DFT results

PBEsol predicts that Ni5CuIn9 (space group P31m) has a volume of 17.5 Å³ per atom.
LDA predicts that V2B (space group I4/mcm) (at 20 GPa) has a volume of 9.4 Å³ per atom.
PBEsol gives Mg2CaBN3 (space group P63/mmc, #194) a volume of 14.2 Å³ per atom.
Experiment gives unstrained Cu3N (Pm-3m) a volume of 13.87 Å³/atom (diffraction). LDA predicts that Cu3N (space group Pm-3m, #221) (-0.8% biaxial strain in the (110) plane) has a volume of 12.9 Å³ per atom.